## InSb
PET-MAD-S 1.6 (machine-learned potential) results
Hill shear modulus: 21.37 GPa
polycrystalline Young's modulus (Hill): 55.27 GPa
elastic constant C11: 62.62 GPa
elastic constant C12: 35.40 GPa
elastic constant C44: 28.92 GPa
isotropic Poisson ratio (VRH): 0.293
measured: shear modulus = 22.1 GPa (isotropic average of measured elastic constants), Young's modulus = 61.9 GPa (zincblende, isotropic polycrystal average), C11 = 67.2 GPa (zincblende, 298 K), C12 = 36.7 GPa (single crystal, 298 K, adiabatic), C44 = 30.2 GPa (cubic, single crystal, 298 K), Poisson's ratio = 0.298 (isotropic average of measured elastic constants)

## antifluorite K2Se
r2SCAN meta-GGA results
Hill shear modulus: 8.65 GPa
polycrystalline Young's modulus (Hill): 22.34 GPa
elastic constant C11: 30.66 GPa
elastic constant C12: 11.39 GPa
elastic constant C44: 8.05 GPa
isotropic Poisson ratio (VRH): 0.291

## Y3SbP2 (Immm)
MACE-MPA-0 (machine-learned potential) results
Hill shear modulus: 50.52 GPa
polycrystalline Young's modulus (Hill): 124.5 GPa
maximum phonon frequency at Γ (simulation cell): 263.5 cm⁻¹
mixing energy relative to YSb and YP in the Fm-3m structure: 55.14 meV per atom
isotropic Poisson ratio (VRH): 0.233
longitudinal sound speed in the polycrystalline material: 5.403 km s⁻¹

## L12 Pd3Au
EAM (force field) results
Hill shear modulus: 41.52 GPa
polycrystalline Young's modulus (Hill): 115.8 GPa
enthalpy of mixing ΔH_mix with respect to pure Fm-3m gold and Fm-3m palladium: -29.40 meV per atom
isotropic Poisson ratio (VRH): 0.394
longitudinal sound speed in the polycrystalline material: 4.114 km s⁻¹
polycrystalline transverse sound velocity: 1.720 km s⁻¹